MgCdZn2O4 [P3m1], +2% biaxial strain in the (11-20) plane by DFT (PBEsol) → hole mass (harmonic mean over directions) 0.550 m_e, energy relative to the unstrained cell 5.443 meV/atom, mean in-plane stress, positive in tension 3.530 GPa
TaCuAl [Amm2], at 4 GPa by PET-OMAD-S (machine-learned potential) → volume 13.9 Å³/atom
trigonal NiMnAsBr [P3m1, no. 156] by DFT (PBEsol) → density of states within about 0.2 eV of the Fermi level 0.520 states/eV per atom, mean Fermi velocity 2.751 10⁵ m/s, spin polarisation near the Fermi level 51.13 %, largest spin moment on one atom 3.360 μB
trigonal MoNbN2 [P-3m1, no. 164], (0001)-plane biaxial strain: +3% by DFT (PBEsol) → density of states within about 0.2 eV of the Fermi level 0.488 states/eV per atom, energy relative to the unstrained cell 36.47 meV/atom, mean in-plane stress, positive in tension 18.91 GPa
ilmenite-type SnCaO3, +0.5% uniaxial strain parallel to [0001] by rigid-ion Morse (force field) → energy relative to the unstrained cell 0.147 meV/atom, uniaxial stress, positive in tension 0.687 GPa
tetragonal CoPdSi4 [P4/mmm, no. 123] by BLYP (remark: doubtful: it includes the strain energy of another functional's geometry) → formation energy -0.06 eV/atom
hexagonal ScSrGeH [P-6m2, no. 187] by r2SCAN meta-GGA → formation energy -0.68 eV/atom
tetragonal RhSrBaO4 [I4mm, no. 107] by DFT (PBE) → density of states within about 0.2 eV of the Fermi level 0.505 states/eV per atom, spin polarisation near the Fermi level -46.55 %
tetragonal Al2PSb [P-4m2, no. 115], same cell size and shape as Al2AsSb by MACE-MPA-0 (machine-learned potential) → elastic constant C44 39.50 GPa
orthorhombic WZrO5 [Pmm2, no. 25] by DFT (PBE) → volume 14.0 Å³/atom
tetragonal HfTiCN [P4/mmm, no. 123], (001)-plane biaxial strain: +1% by DFT (PBEsol) → lowest optical phonon at the zone centre (negative if imaginary) 222.3 cm⁻¹
hcp Cs by DFT (PBE) → volume 117.2 Å³/atom; vs measured: Cs (Im-3m): volume 111.66 Å³/atom (78 K, diffraction)